Calculated properties

r2SCAN shifted to the HSE06 gap + SOC run on K3IrF6 (potassium iridium fluoride) [#14] finished: refractive index n (λ → ∞) = 1.48, electronic contribution to the dielectric constant = 2.20, real part of the complex refractive index at 589 nm = 1.49, long-wavelength refractive-index anisotropy = 0.005, birefringence at a wavelength of 589 nm = 0.005, constringence = 79
r²SCAN run on Ba2PdIr3O12 (barium palladium iridium oxide) [#166] finished: Ba 5d projected DOS at the Fermi level (states/eV per Ba atom) = 0.056, Pd 4d projected DOS at the Fermi level (states/eV per Pd atom) = 0.11, Ir 5d projected DOS at the Fermi level (states/eV per Ir atom) = 0.75, O 2p projected DOS at the Fermi level (states/eV per O atom) = 0.22
r2SCAN+rVV10 run on NaNpBr4 (sodium neptunium bromide) [#74] finished: energy separation to the next valence band of the same spin = 0.04 eV
r2SCAN+U run on CaPu4O12 (calcium plutonium oxide) [#12] finished: distance between the nearest plutonium and oxygen atoms = 1.83 angstrom, distance between the nearest calcium and oxygen atoms = 2.42 angstrom
r²SCAN run on Pd8AuSi2 (palladium gold silicide) [#71] finished: (ρλ)_max (worst transport axis) = 17.2 ×10⁻¹⁶ Ω m²
r²SCAN run on La8Ni2C [C2/m] finished: average partial charge on lanthanum by Bader partitioning = 0.66 e, average partial charge on nickel by Bader partitioning = -1.63 e, average partial charge on carbon by Bader partitioning = -1.99 e
r2SCAN+U run on SrCoSeO6 [C2] finished: elastic tensor component C11 = 270 GPa, elastic tensor component C12 = 102 GPa, elastic tensor component C13 = 62.6 GPa, elastic tensor component C22 = 259 GPa, elastic tensor component C23 = 60.9 GPa, elastic tensor component C33 = 152 GPa
r²SCAN run on ScPd6Sb (scandium palladium antimonide) [#123] finished: modulus of elasticity in shear = 57.4 GPa, tensile modulus = 154 GPa, Poisson ratio = 0.34, D_calc = 10.5 g/cm3, incompressibility K = 162 GPa, universal elastic anisotropy (AU) = 0.91
r²SCAN run on Sc2Rh5InGe2 (scandium rhodium indium germanide) [#127] finished: magnitude of CQ(In) = 2.61 MHz, highest NQR transition frequency for In = 0.435 MHz, principal component of the electric field gradient at the germanium site = -4.74 ×10²¹ V/m², Ge-site field-gradient asymmetry parameter = 0.11, magnitude of CQ(Ge) = 22.4 MHz, highest NQR transition frequency for Ge = 3.74 MHz
r2SCAN+U run on TiAsO4 [Cm] finished: energy above the convex hull = 64 meV/atom, D_calc = 3.96 g/cm3
r²SCAN run on ordered ScGa1.5Al1.5 [#47] finished: V/N = 16.8 Å^3/atom
r²SCAN run on AgIn(BF4)2 [#147] finished: distance between the nearest boron and fluorine atoms = 1.40 angstrom, distance between the nearest silver and fluorine atoms = 2.47 angstrom, distance between the nearest indium and fluorine atoms = 2.96 angstrom
r²SCAN run on YIrSbO [P4/nmm] finished: ε1 at 633 nm = 12, imaginary part of the dielectric function at 633 nm = 11
r²SCAN run on intermetallic Fe3Co [#129] finished: ħω_p = 6.21 eV, rms band velocity at the Fermi level = 6.26 ×10⁵ m/s, interconnect figure of merit ρλ = 10.3 ×10⁻¹⁶ Ω m², smallest principal plasma frequency = 6.14 eV, maximum plasma energy ħω_p = 6.24 eV, resistivity–mean free path product along the best axis = 9.54 ×10⁻¹⁶ Ω m²
r²SCAN run on AuRuF6 (gold ruthenium fluoride) [#148] finished: magnetic polarization J = 0.30 T
r²SCAN run on intermetallic Sc3Ga2Al [#65] finished: reflectance at 450 nm = 55 %, reflectance at 550 nm = 59 %, reflectance at 633 nm = 61 %, reflectance at 650 nm = 61 %
r2SCAN+rVV10 run on Rb3K4AgBr8 (rubidium potassium silver bromide) [#12] finished: energy above the convex hull = 44 meV/atom, E_coh per atom = 3.07 eV per atom, D_calc = 3.42 g/cm3
r²SCAN run on intermetallic Nb2NiRh [#123] finished: V/N = 14.8 Å^3/atom
r²SCAN run on Ba2Ag5BiS6 [C2/m] finished: modulus of elasticity in shear = 21.0 GPa, tensile modulus = 56.0 GPa, Poisson ratio = 0.33, D_calc = 6.08 g/cm3, incompressibility K = 54.8 GPa, universal elastic anisotropy (AU) = 0.76
r²SCAN run on Ti2MoAu [P4/mmm] finished: elastic tensor component C11 = 266 GPa, elastic tensor component C12 = 137 GPa, elastic tensor component C13 = 119 GPa, elastic tensor component C33 = 247 GPa, elastic tensor component C44 = 35.7 GPa, elastic tensor component C66 = 36.3 GPa
HSE run on K3Cr11S18 (potassium chromium sulfide) [#12] finished: computed minimum direct band gap = 2.31 eV
HSE run on Tl3PbCu2F9 (thallium lead copper fluoride) [#12] finished: largest magnitude of the magnetisation integrated over one Cu-centred atomic sphere = 0.82 μB
r²SCAN run on rock-salt YS [#225] finished: interband contribution to ε2 at 0.5 eV = 4.5, interband contribution to ε2 at 0.75 eV = 2.0, interband contribution to ε2 at 1 eV = 1.3, interband contribution to ε2 at 1.25 eV = 1.2, interband contribution to ε2 at 1.5 eV = 1.1, interband contribution to ε2 at 2 eV = 1.0
HSE run on NiCoSnF6 (nickel cobalt tin fluoride) [#149] finished: computed energy gap = 4.57 eV
r²SCAN run on intermetallic ZrMnRh2 [#225] finished: Zr 4d electron count per atom (filled states) = 2.9, barycentre of the filled part of the Zr 4d band referenced to the Fermi energy = -3.33 eV, Mn 3d electron count per atom (filled states) = 5.4, barycentre of the filled part of the Mn 3d band referenced to the Fermi energy = -3.36 eV, Rh 4d electron count per atom (filled states) = 8.4, barycentre of the filled part of the Rh 4d band referenced to the Fermi energy = -3.15 eV
r²SCAN run on intermetallic TiV4W5 [#123] finished: Ti 3d electron count per atom (filled states) = 2.9, barycentre of the filled part of the Ti 3d band referenced to the Fermi energy = -1.45 eV, V 3d electron count per atom (filled states) = 3.9, barycentre of the filled part of the V 3d band referenced to the Fermi energy = -1.60 eV, W 5d electron count per atom (filled states) = 5.1, barycentre of the filled part of the W 5d band referenced to the Fermi energy = -2.10 eV
r²SCAN run on Mn6Ni16Si7 G-phase finished: modulus of elasticity in shear = 93.2 GPa, tensile modulus = 238 GPa, Poisson ratio = 0.28, D_calc = 7.22 g/cm3, incompressibility K = 180 GPa, universal elastic anisotropy (AU) = 0.03 [observed: Young's modulus = 220 GPa (polycrystal, Berkovich nanoindentation)]
r²SCAN run on Zr6RuSb2 (zirconium ruthenium antimonide) [#189] finished: mean Bader basin volume V_Bader of Zr = 17.8 Å^3, mean Bader basin volume V_Bader of Ru = 27.2 Å^3, mean Bader basin volume V_Bader of Sb = 30.9 Å^3
r2SCAN shifted to the HSE06 gap + SOC run on SrPb5Br12 (strontium lead bromide) [#12] finished: direct absorption onset at α = 1 μm⁻¹ = 3.02 eV, computed offset of the absorption onset above the band gap = 0.18 eV, direct absorption onset at α = 10 μm⁻¹ = 3.62 eV, direct absorption coefficient at 589 nm = 0.00 per μm, photovoltaic efficiency limit of a 0.5 μm film from direct optical transitions = 4.4 %
r²SCAN run on HfRh4In3 [I4/mmm] (remark: metallic, and in good metals electrons carry most of the heat) finished: Pugh's ductility index (B/G) = 2.42, longitudinal sound velocity = 4.86 km s⁻¹, S-wave velocity VS = 2.51 km s⁻¹, mean sound velocity vm = 2.81 km s⁻¹, Debye temperature θD = 328 K, minimum phonon thermal conductivity = 0.85 W/(m·K)
r2SCAN shifted to the HSE06 gap run on KZnBP2O8 [#15] finished: direct absorption onset at α = 1 μm⁻¹ = 7.37 eV, computed offset of the absorption onset above the band gap = 0.51 eV, direct absorption onset at α = 10 μm⁻¹ = 8.28 eV, direct absorption coefficient at 589 nm = 0.00 per μm, photovoltaic efficiency limit of a 0.5 μm film from direct optical transitions = 0.0 %
r2SCAN+rVV10 run on BePH [#12] finished: average partial charge on beryllium by Bader partitioning = 1.62 e, average partial charge on phosphorus by Bader partitioning = -1.12 e, average partial charge on hydrogen by Bader partitioning = -0.50 e